NbAs (space group I4<sub>1</sub>md, #109) | GGA-PBE | mean atomic volume 17.8 Å^3/atom; vs measured: volume 17.39 Å³/atom (diffraction)